Computed values

Formula, Symmetry, Case, Method, Remark, Result, measured
M'-YTaO₄, "P2/c, monoclinic", started as Pc, RPBE, doubtful: it includes the strain energy of another functional's geometry, E − E(P2/c) -0.01 meV per atom, -
HfSiC2, P63mc, +1.5% uniaxial strain along [11-20], DFT-LDA, -, calculated E_gap 1.11 eV, -
InGa₂AlAs₄, "R3m, rhombohedral", "-3% uniaxial strain along [0001], other dimensions held", PBE+D4, -, ΔE vs. the undeformed cell 9.277 meV per atom; applied uniaxial stress (σ > 0 for tension) -4.159 GPa, -
ordered GaSe₀.₅S₀.₅, "P6₃mc, hexagonal", "-1.5% biaxial strain in the (0001) plane, other dimensions held", GW (G0W0 from PBE), -, calculated E_g (direct) 2.624 eV, -
K₃B₂Nb₃O₁₂, "P31m, trigonal", +0.8% biaxial strain in the (0001) plane, DFT (PBEsol), -, volume 13.3 Å^3/atom, unstrained K3B2Nb3O12 (P31m): volume = 13.16 Å³/atom (diffraction)
Mg₄Zn₃O₇, "R3̄m, rhombohedral", -1.2% biaxial strain in the (0001) plane, MACE-MPA-0 (machine-learned potential), -, volume 9.7 Å^3/atom, -
HfSSe, "P3m1, trigonal", "-3.6% biaxial strain in the (0001) plane, other dimensions held", rev-vdW-DF2, without LO-TO splitting, highest Γ-point phonon frequency 319 cm-1, -
MgIn₂SiO₆, "P6̄m2, hexagonal", -, PBE+D3(BJ), -, ρ_calc 5.455 g/cc; average nearest-neighbor distance ⟨d_NN⟩ 1.911 Å; cell parameter a 3.387 Å; c 11.58 Å; average distance from the Mg site to its 3 nearest neighbors 1.955 Å, -
Ag3NbS2Te2, Cmm2, -, DFT (PBE), doubtful: the gap is so narrow that the bands may be crossed or inverted, calculated E_g (direct) 0.564 eV, -
Tl₃AsSe₂S, "Cm, monoclinic", +0.8% uniaxial strain along [001], DFT (PBE), -, hole effective mass m_h* harmonically averaged over directions 0.464 m0; ΔE vs. the undeformed cell 0.099 meV per atom; applied uniaxial stress (σ > 0 for tension) 0.130 GPa, -
PbCdBr4, -, "sheet, +0.5% biaxial strain in its plane", DFT (PBEsol), -, calculated E_gap 2.96 eV, -
CoCu, "Cmmm, orthorhombic", -, rev-vdW-DF2, -, total magnetic moment per atom 0.80 μ_B/atom, -
ordered ReS₁.₂₅Se₀.₇₅, "Pm, monoclinic", -3% biaxial strain in the (001) plane, optB88-vdW, -, electronic density of states near the Fermi level (within about 0.4 eV) 0.268 states/eV per atom, -
MnFe3Ni4, P2/m, -1.5% biaxial strain in the (001) plane, MEAM (force field), -, ΔE vs. the undeformed cell 5.447 meV per atom; mean in-plane normal stress in the tension-positive convention -5.215 GPa, -
WO₃, "P4/nmm, tetragonal", -, HSE06@PBE, -, calculated E_gap 2.22 eV, WO3 (P21/c): band gap = 2.8 eV (n-type)
VMnB, "Fmmm, orthorhombic", -, DFT (PBE), -, electronic density of states near the Fermi level (within about 0.2 eV) 0.913 states/eV per atom; electron spin polarization in an energy window around E_F -0.48 %; maximum atom-resolved spin moment 0.470 μB, -
rutile-type VF₂, -, "+1% biaxial strain in the (001) plane, other dimensions held", PBE+U, -, m_e* 0.54 m0, -
WMo₃Se₄Te₄, "P6̄m2, hexagonal", "+2% biaxial strain in the (0001) plane, other dimensions held", rev-vdW-DF2, -, ΔE vs. the undeformed cell 9.697 meV per atom; mean in-plane normal stress in the tension-positive convention 3.356 GPa, -
Sn₄PbGe₃, "P3m1, trigonal", -, DFT (PBE), -, electronic density of states near the Fermi level (within about 0.2 eV) 0.153 states/eV per atom, -
La₄Ti₃O₁₂, "R3̄, rhombohedral", -, hybrid DFT (HSE06), -, calculated E_g (direct) 4.533 eV, "band gap = 3.9 eV (powder, diffuse reflectance)"
Li₂MgNi, "P4̄3m, cubic", -, DFT (PBE), -, ΔE_f -0.03 eV atom⁻¹, -
ordered Ge₀.₅Sn₂.₅N₄, "I4̄, tetragonal", -, PET-OMat-S (machine-learned potential), -, lowest optical phonon frequency at Γ (imaginary shown as negative) 79.22 cm-1, -
LaCoPtSi₂, "I4̄m2, tetragonal", on the lattice of LaCoCuSi2, DFT (PBEsol), -, total magnetic moment per atom 0.21 μ_B/atom, -
ZnV₂O₆, "C2/m, monoclinic", -, DFT (PBE), doubtful: this method may have relaxed the cell to another structure than the given one, volume 13.5 Å^3/atom, ZnV2O6 (C2): volume = 11.07 Å³/atom (diffraction)
CuZnO₂, "P3m1, trigonal", at 12 GPa, r²SCAN+rVV10, doubtful: it includes the strain energy of another functional's geometry, enthalpy difference with respect to the Cm structure -11.80 meV per atom, -
TiZrC2, P4/nmm, -, DFT (PBEsol), -, ρ_calc 5.921 g/cc; average nearest-neighbor distance ⟨d_NN⟩ 2.161 Å; cell parameter a 3.196 Å; c 8.958 Å; average distance from the Ti site to its 6 nearest neighbors 2.224 Å, -
InB₂As₃, "Fmm2, orthorhombic", -, HSEsol, -, calculated E_gap 0.00 eV, -
ordered Mg₀.₂₅Zn₀.₇₅O, "P3m1, trigonal", +0.8% biaxial strain in the (0001) plane, DFT (PBEsol), -, hole effective mass m_h* harmonically averaged over directions 0.615 m0; ΔE vs. the undeformed cell 0.935 meV per atom; mean in-plane normal stress in the tension-positive convention 1.676 GPa, -
MnFe₂Ni₉, "Cmmm, orthorhombic", +3% biaxial strain in the (100) plane, MEAM (force field), -, volume 11.7 Å^3/atom, -
NbMo₇N₈, "P3m1, trigonal", -1% uniaxial strain along [0001], SevenNet-l3i5 (machine-learned potential), -, volume 10.4 Å^3/atom, -
ZrSi₅N₈, "I4̄, tetragonal", -, GFN1-xTB (tight binding), -, m_e* 4.13 m0, -
ZrMo₃N₄, "P3̄m1, trigonal", -, r²SCAN+rVV10, -, volume 10.4 Å^3/atom, -